DFT results

[r²SCAN+U and HSE06] MnTbO₃ (space group Pnma, #62): electronic permittivity = 4.97, ionic permittivity = 11.9, refractive index = 2.23, birefringence = 0.085, reflectance below the gap = 0.145, electronic polarisability = 7.77 Å³ per formula unit [measured: electronic permittivity = 5.4 (orthorhombic perovskite, single crystal, along c, fit to infrared reflectivity)]
[HSE06] LiHSO₄ (space group P2₁/c, #14): electronic permittivity = 2.21, refractive index = 1.49, birefringence = 0.048, reflectance below the gap = 0.038, electronic polarisability = 5.21 Å³ per formula unit
[HSE06] SnSr₃S₄ (space group I4/mmm, #139): electronic permittivity = 7.05, refractive index = 2.66, birefringence = 0.448, reflectance below the gap = 0.205, electronic polarisability = 33.9 Å³ per formula unit
[r²SCAN and r²SCAN+rVV10] tetradymite (Bi₂Te₂S) (space group R-3m, #166): electronic permittivity = 17.8, ionic permittivity = 42.2, refractive index = 4.22, birefringence = 0.953, reflectance below the gap = 0.380, electronic polarisability = 32.3 Å³ per formula unit
[r2SCAN] Al₂GeS₄ (space group Cccm, #66) (remark: has imaginary modes): electronic permittivity = 7.67, refractive index = 2.77, birefringence = 0.275, reflectance below the gap = 0.220, electronic polarisability = 24.1 Å³ per formula unit, highest polar longitudinal frequency = 514 cm-1
[HSE06] RbSb4F13 (space group I4/m): electronic permittivity = 2.57, refractive index = 1.60, birefringence = 0.033, reflectance below the gap = 0.054, electronic polarisability = 23.3 Å³ per formula unit
[r2SCAN] SnMgAg₂S₄ (space group P-42m, #111): electronic permittivity = 5.96, ionic permittivity = 2.50, refractive index = 2.44, birefringence = 0.132, reflectance below the gap = 0.176, electronic polarisability = 28.4 Å³ per formula unit
[HSE06] Bi₂RbBr₇ (space group P-1, #2): electronic permittivity = 4.22, refractive index = 2.05, birefringence = 0.069, reflectance below the gap = 0.119, electronic polarisability = 43.2 Å³ per formula unit